{"formula": "TaNbSe2S2I4", "case": "2D sheet, +0.75% uniaxial strain in its plane, at right angles to a shortest lattice vector", "xc": "PBEsol", "calculated band gap [eV]": 1.35}
{"formula": "rhombohedral lanthanum aluminium oxide", "case": "+0.8% biaxial strain in the (0001) plane", "xc": "optB88-vdW", "average volume per atom [Å³/atom]": 11.3, "measured": "unstrained LaAlO3 (R-3c): volume 10.85 Å³/atom (diffraction)"}
{"formula": "Ga2AlN2Sb", "sg": "I-4m2, no. 119", "xc": "PBE", "volumetric mass density [g cm⁻³]": 5.334, "mean NN distance [Å]": 2.131, "lattice parameter a [Å]": 3.159, "lattice parameter c [Å]": 19.73, "avg. NN distance at the N site (4 neighbors) [Å]": 1.948}
{"formula": "GeSi5N8", "sg": "Pm, no. 6", "case": "-4.5% biaxial strain in the (001) plane", "xc": "PET-MAD-S 1.6 (machine-learned potential)", "average volume per atom [Å³/atom]": 10.1}
{"formula": "TaNb2VO10", "sg": "Pm, no. 6", "case": "-1% uniaxial strain along [010]", "xc": "r²SCAN", "reciprocal of the direction-averaged inverse hole effective mass [mₑ]": 2.804, "ΔE vs. the undeformed cell [meV atom⁻¹]": 1.043, "uniaxial stress σ (positive in tension) [GPa]": -2.308}
{"formula": "GeSiO4", "sg": "P2, no. 3", "case": "-1.5% uniaxial strain along [001]", "xc": "PBEsol", "remark": "doubtful", "reciprocal of the direction-averaged inverse hole effective mass [mₑ]": 4.566}
{"formula": "HFeO2", "sg": "Pmn21, no. 31", "case": "+0.8% biaxial strain in the (001) plane", "xc": "PBEsol", "calculated band gap [eV]": 0.00}
{"formula": "Na3LiS4", "sg": "P-3m1", "case": "+2.4% biaxial strain in the (0001) plane", "xc": "HSE06@PBE", "calculated band gap [eV]": 2.47}